Q: What does DFT-r2SCAN give for Au5Zn (P-62m) (uniaxial strain ε = -1% along [0001])?
A: The a-axis lattice constant is 5.004 Å, the c is 4.707 Å, the crystal density is 17.08 g/cc, the mean nearest-neighbour (NN) spacing is 2.853 Å, the minimum first-shell distance around Au is 2.825 Å and the maximum distance from Au to its first-shell neighbors is 2.922 Å.

Task: estimate the rVV10 result for TiV2SnS8 (P2/m).
Answer: a-axis lattice constant 6.131 Å, lattice parameter b 3.442 Å, c 11.31 Å, crystal density 3.653 g/cc, mean nearest-neighbour (NN) spacing 2.428 Å and lattice angle β of the conventional cell 90.05 deg

Task: estimate the DFT-HSE06 result for stannite-type Cu2HgGeS4 ((110)-plane biaxial strain: -3%).
Answer: a-axis lattice constant 5.504 Å, c 10.28 Å, crystal density 5.644 g/cc, mean nearest-neighbour (NN) spacing 2.278 Å, minimum first-shell distance around Hg 2.526 Å and maximum distance from Hg to its first-shell neighbors 2.555 Å
As measured, unstrained Cu2HgGeS4 (I-42m) has a = 5.48, c = 10.532 Å (powder X-ray diffraction). As measured, unstrained Cu2HgGeS4 (tetragonal, low-temperature modification, I-42m) has a density of 5.5339 g/cm³ (X-ray density).

Q: What does DFT-r2SCAN give for Ta3W3Ti2 (Immm)?
A: The a-axis lattice constant is 3.234 Å, the lattice parameter b is 4.534 Å, the c is 18.38 Å, the crystal density is 14.66 g/cc, the mean nearest-neighbour (NN) spacing is 2.733 Å and the minimum first-shell distance around Ti is 2.682 Å.